Calculated properties

Compound  Symmetry  Case  Functional  Remark  Result  experiment
Ca3TaO6  C2/m  -  AM05  -  V/N 14 Å³ per atom  -
ordered Cd0.6Zn0.4S0.4Te0.6  Imm2  -  PET-MAD-S 1.6 (machine-learned potential)  -  V/N 28 Å³ per atom  -
ordered MnSn0.5Ge0.5  I4mm  +3% biaxial strain parallel to (001)  HISS  -  calculated bandgap energy 0.0 eV  -
indium gallium sulfide (InGaS3)  P61  -  DFT-PBEsol  -  calculated minimum vertical band gap 2.103 eV  band gap = 2.73 eV (imaging spectroscopic ellipsometry)
INpO  P4/nmm  -  LDA+U  -  net spin moment 1.3 μB per atom  -
Co-Ag-Al compound CoAg3Al3  R3m  -  DFT-PBEsol  -  V/N 15 Å³ per atom  -
MgCd2Zn3S6  P3m1  +2% biaxial strain in the (11-20) plane  hybrid DFT (HSE06)  -  CBM effective mass 0.20 m_e  -
Fe-Co-Ru compound FeCo2Ru5  Cmmm  -  DFT (r2SCAN)  not the ground state  density of states within about 0.2 eV of the Fermi energy 1.125 states/eV per atom; spin polarization near the Fermi level -6.37 %; maximum spin magnetic moment on a single atom 2.957 μ_B  -